DFT results

C on O's site next to interstitial Cu in monoclinic HfO2 in P21/c was studied in HSE06 hybrid DFT (remark: a level of C_O–Cu_i may be missing), where its binding energy (positive if they attract) (C_O(-1) + Cu_i(+1) → C_O–Cu_i(0)) equals 1.72 eV and its binding energy (positive if they attract) (C_O(-2) + Cu_i(+1) → C_O–Cu_i(-1)) equals 1.80 eV.
A Ru vacancy defect (Vac_Ru) in RuMo₂Se₄ in P1̄ (under the most favorable growth conditions for the defect) was studied in r2SCAN with HSE06 band edges (remark: further charges may be stable), where its formation energy with Fermi level in mid gap equals 2.62 eV.
A Ni dopant on a Mg site (Ni_Mg) in ordered MgBr₀.₅Cl₁.₅ in R3̄m (Wyckoff site 9e at 0.5, 0, 0, growth conditions giving the lowest defect formation energy) was studied in r2SCAN+rVV10 with HSE06 band edges, where its formation energy with Fermi level in mid gap equals 0.35 eV.
The (100) surface plane of Cu₃V₂O₉(O₂) in C2/m (terminated by 2 O, with 4 Cu beneath, from the bulk band edges) was studied in r2SCAN meta-GGA, where its ionization potential equals 6.3 eV.
O on P's site next to O on P's site in zinc-blende GaP in F-43m was studied in HSE06 hybrid DFT (remark: shallow levels aren't counted), where its highest stable charge equals 2 e and its lowest stable charge equals -2 e.
A vacancy–N defect pair (Vac_O–N_O) in baddeleyite (zirconia) was studied in r2SCAN meta-GGA, where its lowest energy found relative to the nearest pair (charge +1, 4.75 Å apart) equals 0.49 eV and its lowest energy found relative to the nearest pair (charge +1, 4.85 Å apart) equals 0.55 eV.
a chalcopyrite copper aluminum disulfide(102) slab in I4̄2d (CuAlS₂-terminated, with CuAlS₂ beneath) was studied in r2SCAN meta-GGA, where its surface energy equals 0.7 J/m².
Within r2SCAN meta-GGA, a ZrAu₂(001) slab in I4/mmm (Au-terminated, with Zr beneath) is found to have a surface energy of 1.7 J/m².
Within r2SCAN with HSE06 band edges, a Nb dopant on a Si site (Nb_Si) in BeSiAsP in Cc is found to have a transition level above valence band (+1/0) of 0.46 eV, a transition level below conduction band (+1/0) of 1.25 eV, a transition level above valence band (0/-1) of 1.26 eV and a transition level below conduction band (0/-1) of 0.45 eV.
a ZnSc₂O₄(111) slab in Fd3̄m (terminated by a half layer of Sc, with Zn beneath) was studied in r2SCAN meta-GGA, where its filled surface states above valence top equals 0.14 eV, its empty surface states below conduction bottom equals 1.10 eV and its tensile surface stress averaged over directions equals -1.8 N/m.
Within r2SCAN meta-GGA, a neutral Fe vacancy defect (Vac_Fe) in MoFe₂B₄ in Immm (at the Fe-rich extreme) is found to have a unrelaxed formation energy of 1.81 eV and a change of net moment of 1.7 μB.
Within HSE06 hybrid DFT, a La₃NbO₇(110) slab in C222₁ (O-terminated, with O and 2 O beneath, from the bulk band edges) is found to have an ionization potential of 7.1 eV.
Within r2SCAN meta-GGA, the (20-1) surface of Y2Ag3BiS6 in C2/m (ending in half a plane of Ag over Ag and 3 S, from the bulk band edges) is found to have an electron affinity of 3.1 eV.
Within HSE06 hybrid DFT, the (110) surface of half-Heusler YAuSn in F-43m (ending in YAuSn over YAuSn, from the bulk band edges) is found to have an electron affinity of 3.8 eV.
Within r2SCAN meta-GGA, the (111) surface of Cr in Pm-3n (ending in half a plane of Cr over Cr) is found to have a tensile surface stress averaged over directions of 3.4 N/m.
Sr₂Ti₆O₁₃ in C2/m was studied in r2SCAN+U, where its volume equals 12 Å³ per atom. As measured, it has a volume of 12.38 Å³/atom (diffraction).
copper selenate in P2₁/m was studied in r2SCAN meta-GGA, where its energy of formation equals -0.7 eV per atom. In experiments on CuSeO4 (phase not stated), the formation enthalpy is -114.36 kcal/mol (298 K).
a beta-NaCaAlF₆(101̄0) slab (F-terminated, with F, F and Ca beneath, from the bulk band edges) was studied in r2SCAN meta-GGA, where its electron affinity equals 1.7 eV.
Within r2SCAN with HSE06 band edges, a Mg dopant on a Ga site (Mg_Ga) in ordered In₁.₇₅Ga₀.₂₅O₃ in C2/c (under the most favorable growth conditions for the defect) (remark: further charges may be stable) is found to have a formation energy with Fermi level in mid gap of 1.48 eV.
A Li dopant on a Cd site (Li_Cd) in ordered Mg₀.₇₅Cd₀.₁₂₅Zn₀.₁₂₅O in P4/mmm was studied in r2SCAN with HSE06 band edges (remark: Its formation energy is below zero at every Fermi level, so either the crystal takes up this defect in bulk, or a competing phase that would limit it isn't listed), where its transition level above valence band (0/-1) equals 0.04 eV and its transition level below conduction band (0/-1) equals 2.92 eV.
a NbCoRuZn(110) slab in F4̄3m (NbCoRuZn-terminated, with NbCoRuZn beneath) was studied in r2SCAN meta-GGA, where its moment within spheres of topmost atoms (Co) equals 1.58 μB.
A Sb vacancy defect (Vac_Sb) in MgGeSb₂ in I4̄2d was studied in r2SCAN+rVV10 with HSE06 band edges, where its transition level above valence band (-1/-2) equals 0.97 eV and its transition level below conduction band (-1/-2) equals 0.03 eV.
Within r2SCAN+rVV10, a disordered solid solution of AgAlTe₁.₅S₀.₅ in I4̄2d is found to have a volume of 28 Å³ per atom.
Within r2SCAN meta-GGA, Ba₂CuF₆ in I4/mmm is found to have a computed least direct gap of 1.22 eV.